How well do first-principles methods describe Sr(VO)2(PO4)2·4H2O (Cc)?

### Volume
| source | value | notes |
|---|---|---|
| r2SCAN+U | 9.46 Å³/atom | calculated |
| expt. | 9.52 Å³/atom | diffraction |